Calculated properties

r²SCAN run on Sr-Rh-Zn-Al compound SrRhZnAl₂ (I4mm, No. 107) finished: lowest q = 0 optical phonon frequency ν_opt (minus sign if imaginary) = 110.7 1/cm
rVV10 run on TaPt₂SSe₅ (P3m1, No. 156) finished: lowest q = 0 optical phonon frequency ν_opt (minus sign if imaginary) = 20.87 1/cm
PBEsol run on Na₂ThBr₂I₄ (C2/m, No. 12) (remark: doubtful) finished: direction-averaged hole mass m_h (harmonic mean) = 1.744 m_0
rVV10 run on ordered GaI₁.₅Br₀.₅ (C2, No. 5) finished: volumetric mass density = 4.275 g/cm3, nearest-neighbor distance averaged over all atoms = 2.562 Å, unit-cell parameter a = 10.53 Å, b-axis lattice constant = 8.416 Å, lattice parameter c = 5.340 Å, conventional-cell β = 99.77 °
HSE06 run on BaTiV₂O₈ (barium titanium vanadium oxide) (P3̄m1, No. 164) finished: enthalpy of formation = -2.90 eV/atom
r²SCAN run on VNb₂N₃ (vanadium niobium nitride) (Cm, No. 8), in the unit cell of TaNb₂N₃ finished: nearest-neighbor distance averaged over all atoms = 2.194 Å, average of the 6 shortest interatomic distances from the V site = 2.212 Å
B3LYP+SOC run on Ge5Si3 (Cm), -1% biaxial strain in the (010) plane finished: volume = 22.2 Å^3/atom
HSE06+D3 run on HP1-silicon(IV) sulfide finished: lowest q = 0 optical phonon frequency ν_opt (minus sign if imaginary) = 76.11 1/cm
vdW-DF-C09 run on Na₂SiP₂ (Ibam, No. 72) (remark: doubtful: it includes the strain energy of another functional's geometry) finished: enthalpy of formation = -0.41 eV/atom
PBEsol run on FeSi-type RuSi (P213), +1% uniaxial strain along [110], other dimensions held finished: theoretical band gap = 0.20 eV [expt.: unstrained RuSi (P213): band gap = 0.26 eV (electrical transport)]
PBEsol run on La₂Mn₂O₃Te₂ (I4/mmm, No. 139), -2.4% biaxial (100) strain at constant perpendicular cell length (remark: without LO-TO splitting) finished: highest phonon wavenumber at q = 0 (without LO–TO splitting) = 437 1/cm
HSE06 run on V-Ag-Cu compound VAg₃Cu₂ (P4/mmm, No. 123) (remark: not the ground state; doubtful) finished: enthalpy of formation = 0.25 eV/atom